α-Ga2O3 [R-3c] was studied in DFT (PBEsol), where its volume equals 9.7 Å³ per atom. Experiment gives Ga2O3 (C2/m) a volume of 10.44 Å³/atom (273 K, diffraction).
Within DFT (PBEsol), a (001) film of TiAl2 (about 12 Å thick, with Ge for the outermost Al) is found to have a computed band gap Eg of 0.00 eV.
Within DFT-LDA, ZrN [P63/mmc] is found to have a N(E) within ~0.4 eV of EF of 0.269 states/eV per atom.
A nanosheet of rhombohedral S2W (3-layer stack) was studied in HSE06@PBE (remark: doubtful), where its ionization potential (IP) equals 5.21 eV. When S2W (R3m) is measured, the ionisation energy is 5.74 eV (film, 1 layer).
TaNb2C3 [Immm] was studied in DFT (PBEsol), where its N(E) within ~0.2 eV of EF equals 0.330 states/eV per atom.
Si2AsP [Cm] was studied in PBE+D3(BJ), where its lattice constant a equals 15.44 Å, its b lattice parameter equals 3.597 Å, its c equals 9.217 Å, its ρ equals 3.257 g/cm^3, its avg. NN distance rNN equals 2.305 Å and its angle β between the conventional lattice vectors a and c equals 104.5 degrees.
A nanosheet of NbO2 [P6_3/mmc] (layer count 1) was studied in DFT (PBE), where its computed band gap Eg equals 0.00 eV. Measurements on bulk NbO2 (I41/a) find a band gap of 0.88 eV.
A (100) slab of MgPb [Pmma] (thickness t = 16.0 Å) was studied in LDA (VWN) (remark: doubtful: it includes the strain energy of another functional's geometry), where its γ_surf equals 0.49 J m-2.
Ag substituting for Pb in Pd6ZnPb [P4/mmm] (1 in 4) was studied in r2SCAN meta-GGA, where its lattice constant a equals 5.704 Å, its c equals 3.841 Å, its mean distance between the dopant and its 12 nearest neighbours equals 2.821 Å and its atomic volume change ΔΩ/Ω0 equals -1.207 %.
Within DFT (PBE), In3Pd2 [P-3m1] is found to have a N(E) within ~0.2 eV of EF of 0.320 states/eV per atom.
A (001) slab of B4Fe [Pnnm] (thickness t = 6.0 Å) was studied in DFT-LDA (remark: doubtful), where its computed band gap Eg equals 0.00 eV. Experiment gives bulk B4Fe (Pnnm) a band gap of 0 eV (a metal, no gap).
The (11-20) surface of Mo3CrN4 [P-6m2] (7.0 Å film) was studied in MACE-MPA-0 (machine-learned potential), where its γ_surf equals 2.02 J m-2.
Within PBE+D3, a (11-20) slab of GaInMgO4 [R3m] (thickness t = 8.3 Å) is found to have an electron affinity (EA) of 3.98 eV.
Ga2N2Sc3Ta3 [Amm2] was studied in PET-OMAD-S (machine-learned potential), where its formation enthalpy equals -0.97 eV/atom.
A (010) slab of AlAs3Ga2 [Imm2] (thickness t = 18.1 Å) was studied in DFT-LDA, where its ionization potential (IP) equals 5.27 eV.
Within r2SCAN meta-GGA, a (001) slab of B1 CHf (thickness t = 20.9 Å) is found to have a vacuum work function of 4.15 eV. In the lab, CHf (Fm-3m) shows a work function of 4.63 eV.
Within PET-MAD-S 1.6 (machine-learned potential), the (001) surface of MnP-type PtGe [Pnma] (9.1 Å film) is found to have a γ_surf of 1.14 J m-2.
Within DFT-LDA, W_Nb in ordered Ta0.75Nb0.25C [Pm-3m] (on 1 of 4 sublattice sites) (remark: doubtful: it includes the strain energy of another functional's geometry) is found to have a ΔE_sub of 1.51 eV.
Si_Ge^× (next to 2 Ge and 2 Si) in Ge2Si [Imma] (Ge-rich case, periodic cell with 30 atoms) was studied in DFT (PBE) (remark: doubtful: it includes the strain energy of another functional's geometry), where its defect formation enthalpy ΔHf equals -0.13 eV.
Within DFT (PBE), InN3ScY [P3m1] is found to have a volume of 13.1 Å³ per atom.
A slab cut parallel to the (10-10) plane of InSb (thickness ≈ 12 Å, P substituted for the outermost Sb) was studied in HSEsol, where its ionization potential (IP) equals 5.33 eV.
A (100) slab of BiCuInZr [P4/nmm] (thickness t = 8.4 Å) was studied in DFT (PBE), where its avg. NN distance rNN equals 2.787 Å, its geometric slab thickness excluding atomic radii equals 7.401 Å and its shortest interatomic distance d_min equals 2.528 Å.
ZrTi3N4 [C2/m] was studied in PET-MAD-S 1.6 (machine-learned potential), where its volume equals 10.2 Å³ per atom.
Within DFT (PBE), CdSnTe2 [R-3m] is found to have a N(E) within ~0.2 eV of EF of 0.255 states/eV per atom and an avg. Fermi velocity vF of 5.770 10⁵ m/s.
Within DFT (PBEsol), v_N^× (next to 3 Hf and 3 Zr) in ordered Hf0.6Zr0.4N [C2/m] (30-site supercell, all Δμ = 0 relative to the elemental phases) (remark: doubtful: it relaxed to a cell whose proportions differ from the given one's by over 8%) is found to have a defect formation enthalpy ΔHf of 3.61 eV.
Ag3I4Li [P-43m] was studied in DFT (PBEsol), where its lattice constant a equals 6.420 Å.
Within DFT (PBEsol), a (110) slab of In2N5Sc2Y [C2/m] (thickness t = 9.4 Å) is found to have a computed min. direct gap of 0.655 eV.
Within DFT-LDA, Zn_Al (next to 3 As and 1 P) in ordered AlP0.5As0.5 [R3m] (on 1 of 16 sublattice sites) (remark: doubtful: it includes the strain energy of another functional's geometry) is found to have a ΔE_sub of 1.30 eV.
Ga_W in NbS2Te2W [P-6m2] (on 1 of 4 sublattice sites) was studied in optB88-vdW, where its N(E) within ~0.4 eV of EF equals 0.458 states/eV per atom.
Within HSE06 hybrid DFT, H_i^× in ordered W0.5Mo0.5Se2 [P-6m2] (supercell of 24 atoms) (remark: doubtful) is found to have a net magnetic moment of the simulation cell (spin only) of 0.500 μ_B and a largest on-site spin moment of 0.149 μ_B.
Within DFT (PBEsol), I_Te (site 2 of 3) in Cd5HgS3Te3 [P3m1] (on 1 of 9 sublattice sites) is found to have a ΔE_sub of 0.00 eV.
A (001) slab of γ-AlLiO2 (thickness t = 4.7 Å) was studied in PBEsol+D3 (remark: doubtful: it includes the strain energy of another functional's geometry), where its γ_surf equals 1.87 J m-2.